GGA-PBEsol run on Nb2IrGa3 in R-3m, rhombohedral finished: volume = 15.2 Å³/atom
rev-vdW-DF2 run on ordered As2Se0.25S1.25Te1.5 in Pm, monoclinic finished: volume = 24.6 Å³/atom
r²SCAN run on marcasite-type NiSe2 in Pnnm finished: volume = 17.9 Å³/atom [measured: NiSe2 (Pa-3): volume 17.65 Å³/atom (diffraction)]
r²SCANh run on Ba6ZrO8 in Fm-3m, cubic finished: volume = 20.7 Å³/atom
r²SCAN run on hexagonal-diamond germanium in P63/mmc, hexagonal finished: volume = 22.8 Å³/atom [measured: Ge (Fd-3m): volume 22.63 Å³/atom (diffraction)]
MS1 run on Ag2AuAl in P4/mmm finished: volume = 16.4 Å³/atom
rVV10 run on C14H4S12 in P-1, triclinic finished: volume = 15.2 Å³/atom [measured: volume 15.67 Å³/atom (292 K, diffraction)]
PET-OMat-S+D3(BJ) (machine-learned potential) run on rock-salt RbF in Fm-3m, -2% uniaxial strain along [110] finished: volume = 22.6 Å³/atom [measured: unstrained RbF (Fm-3m): volume 22.43 Å³/atom (diffraction)]
r²SCAN run on Ta2Mo4C3 in C2/m, -1.6% biaxial strain in the (001) plane finished: volume = 12.7 Å³/atom
rVV10 run on NbW2MoSe8 in P3m1, trigonal finished: volume = 21.7 Å³/atom
PET-MAD-S 1.6 (machine-learned potential) run on W3VMn8 in P3m1, trigonal, under biaxial strain of +1.2% in the (0001) plane finished: volume = 12.0 Å³/atom
r²SCAN run on Hg5ZnSe5Te in P3, trigonal, under biaxial strain of +1% in the (0001) plane finished: volume = 29.7 Å³/atom
LDA run on YMnFeGe2 in I-4m2, -0.75% biaxial strain in the (001) plane finished: volume = 15.2 Å³/atom
rVV10 run on C24H22N2O4 in P-1, triclinic, external pressure of 1.5 GPa finished: volume = 8.1 Å³/atom [measured: C24H22N2O4 (P-1) at ambient pressure: volume 9.49 Å³/atom (293 K, diffraction)]
HSE run on TiCrN in P4/nmm finished: volume = 10.1 Å³/atom
r²SCAN run on MnFe3PtNi3 in P-4m2, tetragonal finished: volume = 12.1 Å³/atom